Computed values

LaTaO₄ (#88) by PBEsol → cell volume per atom 13.8 Å³/atom [measured: LaTaO4 (Cmc21): volume = 13.72 Å³/atom (diffraction)]
ZnMg₄Se₂Te₃ (#119) by PBEsol → hole conductivity effective mass (directional harmonic mean) 0.444 m_e, Voigt–Reuss–Hill shear modulus 14.83 GPa, Young's modulus E in the Hill approximation 39.88 GPa, c11 68.26 GPa, c12 24.34 GPa
SrMgCu (#129) by PBEsol → ρλ figure of merit for basal-plane transport 11.64 10⁻¹⁶ Ω m², bulk resistivity × MFP, c direction 21.10 10⁻¹⁶ Ω m², νH 0.327, longitudinal sound velocity vl (polycrystalline) 3.573 km/s, polycrystalline transverse sound velocity 1.812 km/s, θD from elastic constants 205.7 K
CaNi₂Ge₂ (#139) by PBEsol → bulk resistivity × MFP, c direction 11.35 10⁻¹⁶ Ω m²
Co₂HfGa (#123), +3% biaxial strain parallel to (001) by MACE-MPA-0 (machine-learned potential) → cell volume per atom 14.0 Å³/atom
Pt2SeS (Fmmm) by OFR2 → calculated Eg (direct) 0.234 eV
VRh (P4/mmm) by PBEsol (remark: without LO-TO splitting) → highest optical phonon frequency at Γ 256 cm-1
RbLiHgF₆ (#149) by HSE06 → calculated E_gap 0.00 eV
MgCd₄O₅ (#82) by PBEsol → calculated Eg (direct) 0.216 eV
Rb₂VCl₃F (#71), uniaxially strained by +1.6% along [001] by HSE06 (remark: not the ground state; without LO-TO splitting) → highest optical phonon frequency at Γ 347 cm-1
LaCuS₂ (#156), at a pressure of 3 GPa by r²SCANh → calculated E_gap 2.36 eV
CoPd₂Si₆ (#164) by SCAN → cell volume per atom 14.4 Å³/atom